Computed values

Task: estimate the DFT-PBEsol result for monoclinic Ga<sub>5</sub>AlP<sub>6</sub> in Cm, no. 8.
Answer: calculated energy band gap 1.39 eV

Task: estimate the DFT-PBEsol result for cubic ordered Cd<sub>0.75</sub>Zn<sub>0.25</sub>S in P-43m, no. 215 (same cell size and shape as Cd<sub>3</sub>ZnSe<sub>4</sub>).
Answer: calculated energy band gap 0.86 eV

Task: estimate the PBE+D3(BJ) result for rhombohedral In<sub>4</sub>Al<sub>3</sub>P<sub>7</sub> in R3m, no. 160.
Answer: calculated energy band gap 1.20 eV

Task: estimate the HSE06@PBE result for orthorhombic NaLi<sub>2</sub>F<sub>3</sub> in Immm, no. 71.
Answer: calculated energy band gap 9.77 eV

Q: What does HSE06@PBE give for ZnGeN2 in P21/c?
A: The calculated energy band gap is 2.93 eV.
In the lab, ZnGeN2 (beta-NaFeO2-type orthorhombic, Pna21) shows a band gap of 3.4 eV (powder, UV-vis diffuse reflectance).

Q: What does PW91 give for rhombohedral Pb<sub>4</sub>MgSe<sub>3</sub>Te<sub>2</sub> in R3m, no. 160?
A: The calculated energy band gap is 0.45 eV.

Q: What does HSE06@PBE give for a sheet of MoSTe (+3% biaxial strain in its plane)?
A: The calculated energy band gap is 1.21 eV.

Task: estimate the PBE0 result for trigonal ordered In<sub>0.25</sub>Ga<sub>0.75</sub>S in P3m1, no. 156.
Answer: calculated energy band gap 2.85 eV

Task: estimate the DFT-PBE result for K2TaNbO6 in R3m (at 6 GPa).
Answer: calculated energy band gap 1.80 eV
In experiments on KTa0.5Nb0.5O3 (alloy) at ambient pressure, the band gap is 3.6 eV.

Q: What does DFT-PBEsol give for rhombohedral ordered SnS<sub>0.5</sub>Se<sub>0.5</sub> in R-3m, no. 166 (under biaxial strain of -1.5% in the (11-20) plane)?
A: The calculated energy band gap is 0.00 eV.

Task: estimate the LDA (VWN) result for hexagonal WPb<sub>2</sub> in P6<sub>2</sub>22, no. 180.
Answer: calculated energy band gap 0.00 eV

Task: estimate the HSE06@PBE result for cubic ordered Mg<sub>0.75</sub>Zn<sub>0.25</sub>O in Pm-3m, no. 221 (at a pressure of 15 GPa).
Answer: calculated energy band gap 4.76 eV